Calculated properties

Compound; Symmetry; System; measured; Method; V/N [Å³/atom]
La2Pd2PBiO2; P4mm; -; -; HSE12s; 20
Ta7Pt; I4/mmm; -1.5% uniaxial strain along [100]; -; HSE; 17
YHfIr2Al; I-4m2; -; -; BEEF-vdW; 20
AlSbO3; R3m; -; -; r²SCAN; 11
TiSnO4; I4_1md; -; -; rigid-ion Morse (force field); 11
GeS2; P4_2/mnm; -; GeS2 (I-42d): volume 22.88 Å³/atom (diffraction); GGA-PBEsol; 19
In3GaAsP3; R3m; -; -; DFT-LDA; 24
YTiBr2Cl4; P1; -; -; r2SCAN+D3(BJ); 29